| Crystal | Space group | Case | Method | Remark | Calculated Eg [eV] | lab value |
|---|---|---|---|---|---|---|
| Li2O | Pnma | +1% uniaxial strain along [010] | WC | - | 5.6 | unstrained Li2O (Fm-3m): band gap = 8.0 eV |
| Ba2STe | R3m | - | r²SCAN | - | 2.0 | - |
| CaAu5 | #216 | - | HISS+SOC | - | 0.0 | band gap = 0 eV (AuBe5 type, a metal, no gap) |
| Mg2SnGeN4 | #31 | - | r²SCAN | - | 1.9 | - |
| La2AgP2O | #12 | - | AM05 | doubtful: the gap is so narrow that the bands may be crossed or inverted | 0.1 | - |
| Ag3Au2Zn | #123 | - | HSE06 | - | 0.0 | - |
| TiAs2S6 | #146 | +1.5% biaxial strain in the (0001) plane | r²SCANh+SOC | - | 2.2 | - |
| Ca4Mg4SnGe3 | #107 | - | HSE06 | - | 0.4 | - |
| SrCaCd | #129 | - | HSE06 | - | 0.0 | - |
| Cs6AgAuO2 | #187 | - | r²SCAN50 | - | 4.3 | - |
| Ba3Ca3Se5S | #8 | - | PBEsol | - | 1.7 | - |
| Zn5S2Se3 | #44 | - | r²SCAN50 | - | 5.3 | ZnS0.4Se0.6 (alloy, F-43m): band gap = 2.83 eV (film, optical transmittance) |
| SrO | P42/mnm | - | HSE06 | - | 3.6 | SrO (phase not stated): band gap = 5.7 eV (indirect, approximate) |
| CdZn3SeTe3 | #160 | at 2 GPa | HSE06 | - | 1.9 | - |
| MnIrCoGe | #216 | - | HSE06 | - | 0.0 | - |
| palmierite-type Ba3P2O8 | - | +2.25% shear strain between [1-100] and [11-20] | r²SCAN | - | 5.9 | - |